First-principles data

Formula; Symmetry; System; Theory; Remark; Result; experiment
In8N5P3; P3m1; -; rSCAN; -; computed band gap 0.00 eV; -
Y3TaO7; Cmcm; -; optB88-vdW; -; computed band gap 3.46 eV; -
FeSi2; Fm-3m; -; DFT (PBE); -; formation energy -0.26 eV per atom; FeSi2 (Cmce): formation enthalpy -18.6 kcal/mol (298 K)
In2AlP2As; P3m1; -; GFN1-xTB (tight binding); -; bulk modulus 64 GPa; -
ordered Cd0.5Zn0.5Se; R3m; -; WC; -; computed smallest direct gap 0.582 eV; Cd0.5Zn0.5Se (alloy, F-43m): band gap 2.1 eV (experimental value quoted from Adachi's 2009 compilation)
NbW2CN2; P3m1; -; DFT (PBE); -; volume 10.6 Å³ per atom; -
cesium lutetium silver iodide (Cs2LuAgI6); Fm-3m; -; PBE0@PBE; -; computed smallest direct gap 4.027 eV; -
Ge3Si; R3m; -2% biaxial strain in the (10-10) plane; HSE06 hybrid DFT; -; computed band gap 0.80 eV; -
iron palladium nickel boride (Fe2PdNiB2); Cm; -; DFT (PBEsol); -; formation energy -0.20 eV per atom; -
Ni4As3Bi; Pmm2; -1.5% uniaxial strain along [100]; DFT (PBE); -; "density of states within about 0.2 eV of the Fermi level 0.614 states/eV per atom; energy relative to the unstrained cell 0.949 meV/atom; uniaxial stress, positive in tension -1.282 GPa"; -
vanadium tungsten nitride (VW7N8); P3m1; +1.5% uniaxial strain along [0001], other dimensions held; DFT (PBEsol); -; computed band gap 0.00 eV; -
Ba3HfZr2O9; Amm2; on the lattice of Ba3HfTi2O9; SCAN; doubtful; hole mass (harmonic mean over directions) 1.215 m_e; -
wurtzite gallium antimonide; P6_3mc; -; DFT-LDA; without LO-TO splitting; highest zone-center phonon frequency 231 cm⁻¹; GaSb (F-43m): highest zone-centre phonon 226 cm⁻¹ (by Raman scattering, on a bulk sample)
gold tin silicide (Au3Sn3Si); Cm; -; DFT (PBEsol); -; computed band gap 0.00 eV; -
Pb2SbCl; P4/mmm; -; PET-MAD-S 1.6 (machine-learned potential); -; formation energy -0.40 eV per atom; -
CoPtNi2Al4; I4/mmm; -; DFT (PBEsol); -; net magnetic moment 0.11 μB per atom; -